Q: What does PBEsol give for FeTi in Pm-3m, no. 221?
A: The formation energy is -0.48 eV per atom.
Experimentally, it has a formation enthalpy of -45 kJ/mol (at 298 K, by solution calorimetry).

Q: What does PBE give for FeGe2Mo2 in Pnnm, no. 58?
A: The volume is 14.5 Å³ per atom.

Task: estimate the GFN1-xTB (tight binding) result for AlB3P4 in Imm2, no. 44 (remark: doubtful: it relaxed to a cell whose proportions differ from the given one's by over 8%).
Answer: volume 19.2 Å³ per atom

Q: What does SevenNet-l3i5 (machine-learned potential) give for a sheet of InOCl (+2.4% biaxial strain in its plane)?
A: The energy relative to the unstrained cell is 9.667 meV/atom and the mean in-plane stress, positive in tension is 2.496 N/m.

Task: estimate the SevenNet-l3i5 (machine-learned potential) result for L12 MnPt3 in Pm-3m, no. 221 (at 1.5 gigapascals).
Answer: lowest optical phonon at the zone centre (negative if imaginary) 110.3 cm⁻¹

Task: estimate the HSE06@PBE result for AlKO2 in Fd-3m, no. 227.
Answer: calculated smallest direct gap 4.511 eV

Q: What does r²SCAN give for Cs2PbS3 in Cmcm, no. 63?
A: The calculated smallest direct gap is 0.793 eV.

Task: estimate the PET-OMat-S (machine-learned potential) result for Ag3CuI4 in R-3m, no. 166.
Answer: volume 27.6 Å³ per atom

Task: estimate the PBE result for Pb6S3SeTe2 in C2/m, no. 12.
Answer: calculated band gap 0.56 eV

Task: estimate the vdW-DF-C09 result for Co7Cu in C2/m (-0.5% uniaxial strain along [001]).
Answer: magnetic moment 1.40 μB per atom

Task: estimate the HSE06@PBE result for FRb in P63/mmc, no. 194.
Answer: calculated band gap 6.84 eV
Experimentally, FRb (rock salt, Fm-3m) has a band gap of 10.3 eV (mostly low-temperature values).

Q: What does BLYP give for Pb2Y in P6/mmm, no. 191 (remark: doubtful)?
A: The density of states at the Fermi level is 0.616 states/eV per atom.

Q: What does GW (G0W0@PBE) give for wurtzite MgTe in P63mc (-1.5% biaxial strain in the (0001) plane)?
A: The calculated band gap is 3.57 eV.
When unstrained MgTe (β, wurtzite, P63mc) is measured, the band gap is 3.49 eV (direct).

Q: What does r²SCAN give for BaCd2P2 in P-3m1, no. 164 (biaxially strained by +1% in the (11-20) plane) (remark: doubtful)?
A: The electron effective mass is 0.15 electron masses.

Task: estimate the LDA result for PbTiO3 in I4/mcm.
Answer: highest zone-centre vibration of the computed cell 810.4 cm⁻¹

Q: What does CHGNet 0.3.0 (machine-learned potential) give for O2Sc2Se in I4/mmm, no. 139 (at 9 gigapascals)?
A: The volume is 13.6 Å³ per atom.

Q: What does PBE give for MnP-type AsFe (biaxially strained by +3% in the (001) plane)?
A: The largest spin moment on one atom is 1.115 μB.
In the lab, unstrained AsFe (MnP type, Pnma) shows an ordered moment of 0.5 μB (for Fe, double-helical spin order).

Q: What does HSE06@PBE give for cubic O3PbZr (at 6 gigapascals)?
A: The calculated smallest direct gap is 3.493 eV.

Task: estimate the PET-OMat-S (machine-learned potential) result for Co3RuSi8 in R-3m, no. 166 (+1.2% axial strain in the [1-100] direction).
Answer: energy relative to the unstrained cell 0.787 meV/atom and uniaxial stress, positive in tension 1.508 GPa

Q: What does r²SCAN give for Cd3HgS4 in P-43m, no. 215?
A: The calculated smallest direct gap is 1.108 eV.

Q: What does r²SCAN give for AlNZr2 MAX phase (biaxially strained by +2% in the (0001) plane)?
A: The density of states within about 0.2 eV of the Fermi level is 0.386 states/eV per atom.

Task: estimate the PBEsol result for a sheet of Pt3SSe5 (remark: doubtful).
Answer: hole mass (harmonic mean over directions) 3.506 m_e

Task: estimate the PET-OMat-S (machine-learned potential) result for FeF3 in Pm-3m (+1.6% biaxial strain in the (001) plane).
Answer: energy relative to the unstrained cell 5.857 meV/atom and mean in-plane stress, positive in tension 3.611 GPa

Task: estimate the PBEsol result for FePd in R-3m, no. 166 (↑↓↑↓ spin stacking of (10-11) planes).
Answer: density 10.25 g/cm³ and mean distance to the nearest neighbour 2.618 Å

Q: What does PBE give for Al3GaN4 in R-3m, no. 166 (under biaxial strain of +1.5% in the (11-20) plane, other dimensions fixed)?
A: The mean distance to the nearest neighbour is 2.066 Å, the shortest distance from Al to its first shell of neighbours is 2.053 Å and the longest distance from Al to its first shell of neighbours is 2.085 Å.

Task: estimate the PBEsol result for RePC in Pmm2.
Answer: calculated band gap 0.00 eV

Task: estimate the PBE+U result for CoMnNa14O9 in P3, no. 143.
Answer: largest spin moment on one atom 4.510 μB

Task: estimate the PBEsol result for Al4As2PSb in Pmm2, no. 25.
Answer: electron effective mass 0.27 electron masses

Q: What does PET-OMat-S (machine-learned potential) give for rutile NbO2?
A: The shear modulus (Hill average) is 94.20 GPa, the Young's modulus (Hill average) is 248.8 GPa, the elastic constant C11 is 316.3 GPa, the elastic constant C12 is 232.9 GPa, the elastic constant C13 is 163.8 GPa and the elastic constant C33 is 332.7 GPa.
In experiments on NbO2 (tetragonal, I41/a), the shear modulus is 97.19 GPa (296 K, Hill average from single-crystal constants, ultrasonic pulse).

Task: estimate the rSCAN result for Ag2PbSnS4 in C2/m.
Answer: density of states within about 0.2 eV of the Fermi level 0.198 states/eV per atom

Q: What does SevenNet-0 (machine-learned potential) give for Al5CoCuNi3 in P4mm, no. 99?
A: The formation energy is -0.58 eV per atom.

Task: estimate the PBEsol result for NPbSbZr in P3m1, no. 156.
Answer: density of states within about 0.2 eV of the Fermi level 0.447 states/eV per atom and mean Fermi velocity 7.809 10⁵ m/s